Within r2SCANh, monoclinic CrIn5Lu6O18 [Cm] is found to have a volume of 13.2 Å³ per atom.
HfSnS3 [Pnma] was studied in HSE06+D3, where its volume equals 22.4 Å³ per atom. Experiment gives it a volume of 23.42 Å³/atom (diffraction).
Within r2SCAN, AlMoB MAB phase [Cmcm] is found to have a volume of 11.6 Å³ per atom. When it is measured, the volume is 11.61 Å³/atom (diffraction).
Within r2SCANh, monoclinic Ti15Ca8GeO40 [Cm] is found to have a volume of 12.7 Å³ per atom.
Within HSE06, monoclinic Cu15Sr8TlO16 [C2] (no spin) is found to have a volume of 15.4 Å³ per atom.
Within r2SCAN, BiSc3O6 [R-3] is found to have a volume of 13.2 Å³ per atom.
Within r2SCAN, orthorhombic Ga3MgTb [Cmcm] is found to have a volume of 20.5 Å³ per atom.
hexagonal Ta3HfMg2N6 [P6_3/mcm] was studied in r2SCAN, where its volume equals 10.5 Å³ per atom.
Within r2SCAN, γ-zinc phosphate [P2_1/c] is found to have a volume of 12.3 Å³ per atom. When Zn3(PO4)2 (C2/c) is measured, the volume is 12.80 Å³/atom (diffraction).
Within optB86b-vdW, trigonal HfTeSe [P3m1] is found to have a volume of 27.4 Å³ per atom.
Within r2SCAN, tetragonal CuNi12Ge3 [P4/mmm] is found to have a volume of 11.0 Å³ per atom.
Within r2SCAN+rVV10, tetragonal SnGa2CdAs4 [I-42m] is found to have a volume of 25.1 Å³ per atom.
Within r2SCAN, trigonal Mn3Ta [P3m1] is found to have a volume of 14.0 Å³ per atom.
triclinic Al7Y8SbO24 [P-1] was studied in r2SCAN0, where its volume equals 10.6 Å³ per atom.
tetragonal CoFe6Si [P4/mmm] was studied in r2SCAN+rVV10, where its volume equals 11.3 Å³ per atom.
Zn3As2 [P42/nmc] was studied in r2SCAN, where its volume equals 20.3 Å³ per atom. Experimentally, it has a volume of 20.33 Å³/atom (diffraction).
trigonal CrTlTe2 [P-3m1] was studied in r2SCAN, where its volume equals 29.1 Å³ per atom.
monoclinic Bi2Ba3Se6 [C2/m] was studied in r2SCAN, where its volume equals 33.5 Å³ per atom.
rhombohedral TiCaSb2 [R-3m] was studied in r2SCAN+rVV10, where its volume equals 26.0 Å³ per atom.
delafossite ScAgO2 was studied in HSE06, where its volume equals 13.8 Å³ per atom.
Within r2SCAN+rVV10, La5Pb2As [Pbam] is found to have a volume of 33.4 Å³ per atom.
KScHBP2O9 [P-1] was studied in r2SCAN, where its volume equals 12.0 Å³ per atom. Experiment gives KScHBP2O9 (P-1) a volume of 11.97 Å³/atom (295 K, diffraction).
K3BiCd2O6 [C2/m] was studied in r2SCAN, where its volume equals 15.2 Å³ per atom.
triclinic Pb2HgO6S [P-1] was studied in r2SCAN, where its volume equals 16.7 Å³ per atom.
tetragonal ZnCa4O5 [I4] was studied in r2SCAN, where its volume equals 13.0 Å³ per atom.
rhombohedral Ru5Zr4Y [R-3m] was studied in r2SCAN, where its volume equals 17.8 Å³ per atom.
tetragonal ZnLa2BaO5 [I4/mcm] was studied in HSE06, where its volume equals 15.3 Å³ per atom. In experiments on it, the volume is 15.37 Å³/atom (diffraction).
Within r2SCAN+rVV10, CuIn5Te8 [P-42m] is found to have a volume of 34.2 Å³ per atom.
Within PBEsol, hexagonal Rh3Ni3MgP4 [P-6m2] is found to have a volume of 12.6 Å³ per atom.
CaMgZnN2 [P3m1] was studied in HSE06, where its volume equals 12.6 Å³ per atom.
triclinic SnIn5Sb3Te [P1] was studied in r2SCAN+rVV10, where its volume equals 35.2 Å³ per atom.
Sc2Ge2O7 [Fd-3m] was studied in HSE06, where its volume equals 10.0 Å³ per atom.